First-principles data

rock-salt LaP [Fm-3m], +0.75% uniaxial strain along [001]; PBEsol; calculated band gap 0.00 eV
AlGaInP3 [Imm2]; MS2; calculated band gap 1.83 eV
A15 GaNb3; rSCAN; volume 17.4 Å³/atom; vs lab value: volume 17.21 Å³/atom (diffraction)
CN3Zr4 [P4/mmm], on the lattice of Ti4CN3; PBEsol; density of states within about 0.2 eV of the Fermi level 0.260 states/eV per atom
zinc-blende OZn, -1% biaxial strain in the (001) plane; WC; mean electron effective mass 0.12 m_e; vs lab value: unstrained OZn (P63mc): electron mass 0.26 m_e (average over directions if wurtzite)
alpha-B, at 5 GPa; PBEsol; lattice constant a 4.836 Å; lattice constant c 12.41 Å; density 2.571 g/cm³; mean distance to the nearest neighbour 1.710 Å; shortest distance from B to its first shell of neighbours 1.654 Å; longest distance from B to its first shell of neighbours 1.963 Å; vs lab value: B (phase not stated) at ambient pressure: density 2.34 g/cm³ (at STP); B (α-rhombohedral, R-3m) at ambient pressure: a = 4.908, c = 12.567 Å (hexagonal cell)
BaMg2Sb2 [P-3m1], at 3 GPa; AM05; calculated band gap 0.78 eV
PtCu3 [Pm-3m], +2.4% uniaxial strain along [001], other dimensions held; PBEsol; density of states within about 0.2 eV of the Fermi level 0.454 states/eV per atom; mean Fermi velocity 5.088 10⁵ m/s; Drude plasma energy (mean over directions) 6.518 eV; Drude plasma energy (in the basal plane) 6.567 eV; Drude plasma energy (along c) 6.418 eV; resistivity times mean free path, ρλ (mean over directions) 8.715 10⁻¹⁶ Ω m²
Pd, +1.2% uniaxial strain along [001]; r²SCAN; volume 14.9 Å³/atom; vs lab value: unstrained Pd (Fm-3m): volume 14.71 Å³/atom (diffraction)
LuRh2 Laves phase; PBEsol; density 12.62 g/cm³; mean distance to the nearest neighbour 2.757 Å; lattice constant a 7.373 Å; mean distance from the Rh site to its 6 nearest neighbours 2.607 Å; vs lab value: a = 7.412 Å (C15 Cu2Mg type)
rhombohedral Al4C3 [R-3m], +2.25% uniaxial strain along [0001]; PET-OMat-S (machine-learned potential); energy relative to the unstrained cell 5.866 meV/atom; uniaxial stress, positive in tension 7.047 GPa
ordered AlAs0.25Sb0.75 [P-4m2]; PBEsol; transverse speed of sound in a polycrystal 2.728 km/s; elastic Debye temperature 299.1 K
AuCuGe2 [P-3m1], on the lattice of AuCuSn2; PBEsol; resistivity times mean free path, ρλ (in the basal plane) 8.885 10⁻¹⁶ Ω m²; resistivity times mean free path, ρλ (along c) 12.22 10⁻¹⁶ Ω m²
PdTe2 [P-3m1], at 0.5 GPa; PBEsol; bulk modulus 73 GPa; vs lab value: PdTe2 (trigonal layered CdI2-type, P-3m1): bulk modulus 62.9 GPa (powder, 300 K, high-pressure XRD)
face-centered tetragonal In, +0.5% biaxial strain in the (110) plane; PBE; density of states within about 0.2 eV of the Fermi level 0.446 states/eV per atom; mean Fermi velocity 15.12 10⁵ m/s; Drude plasma energy (mean over directions) 10.66 eV; resistivity times mean free path, ρλ (mean over directions) 7.031 10⁻¹⁶ Ω m²; mean in-plane stress, positive in tension 0.295 GPa; vs lab value: unstrained In (I4/mmm): plasma energy 10.9 eV (unrestricted Drude plus two-Lorentz fit)
ordered MoAs0.5P0.5 [P-6m2]; PBEsol; lattice constant a 3.252 Å; lattice constant c 6.520 Å; density 8.279 g/cm³; mean distance to the nearest neighbour 2.463 Å
BeO4S [I-4]; HSE03; calculated smallest direct gap 8.895 eV
CsCl-type LiMg; PBEsol; density 1.306 g/cm³; mean distance to the nearest neighbour 2.955 Å; lattice constant a 3.412 Å; mean distance from the Mg site to its 8 nearest neighbours 2.955 Å
RbLaS2 [R-3m]; PET-OMAD-S (machine-learned potential); formation energy -1.79 eV/atom
Al2BGaN4 [I-42m]; PBEsol; volume 9.4 Å³/atom
B2HfNb [R-3m]; SevenNet-0 (machine-learned potential); shear modulus (Hill average) 85.83 GPa; Young's modulus (Hill average) 229.5 GPa; elastic constant C11 349.5 GPa; elastic constant C12 157.7 GPa; elastic constant C13 202.1 GPa; elastic constant C33 286.7 GPa
Cl4K2Mg [I4/mmm]; r²SCAN; volume 27.0 Å³/atom
AgCd [Pm-3m], +1.2% uniaxial strain along [111]; PET-OMAD-S (machine-learned potential); volume 18.2 Å³/atom; vs lab value: unstrained AgCd (Pm-3m): volume 18.46 Å³/atom (diffraction)
CdTe, -3% uniaxial strain along [001]; r²SCAN; volume 35.1 Å³/atom; vs lab value: unstrained CdTe (F-43m): volume 34.01 Å³/atom (diffraction)
AlPSe4 [I-4]; PET-OMat-S (machine-learned potential); elastic constant C44 15.28 GPa; Poisson's ratio (Hill average) 0.239; longitudinal speed of sound in a polycrystal 2.763 km/s; transverse speed of sound in a polycrystal 1.617 km/s; elastic Debye temperature 175.9 K
C11b CuHf2; PBE; volume 18.9 Å³/atom; vs lab value: volume 18.64 Å³/atom (diffraction)
ordered Sc0.5Ga0.5N [P3m1], -1.5% biaxial strain in the (0001) plane; PET-OMat-S (machine-learned potential); volume 13.0 Å³/atom
TaTiC2 [P4/mmm], 1 + 1 superlattice; PET-OMAD-S (machine-learned potential); volume 10.4 Å³/atom
CuIn2Rh [P4/mmm]; r²SCAN; density of states within about 0.2 eV of the Fermi level 0.433 states/eV per atom; mean Fermi velocity 6.053 10⁵ m/s; Drude plasma energy (mean over directions) 5.832 eV; Drude plasma energy (in the basal plane) 5.460 eV; Drude plasma energy (along c) 6.512 eV; resistivity times mean free path, ρλ (mean over directions) 11.44 10⁻¹⁶ Ω m²
beta-HgS [F-43m]; PBEsol; shear modulus (Hill average) 15.45 GPa; Young's modulus (Hill average) 42.71 GPa; elastic constant C11 71.00 GPa; elastic constant C12 55.06 GPa; elastic constant C44 24.01 GPa; highest zone-centre vibration of the computed cell 270.5 cm⁻¹; vs lab value: C11 81.3 GPa (β, 300 K), C12 62.2 GPa (β, 300 K), C44 26.4 GPa (β, 300 K)
CdS [P63/mmc]; PBEsol; bulk modulus 83 GPa; vs lab value: CdS (greenockite, P63mc): bulk modulus 60.7 GPa (single crystal, 298 K, adiabatic, constant electric field)
wurtzite GaN [P63mc], -0.75% biaxial strain in the (0001) plane; CHGNet 0.3.0+D3(BJ) (machine-learned potential); volume 11.4 Å³/atom; vs lab value: unstrained GaN (P63mc): volume 11.52 Å³/atom (diffraction)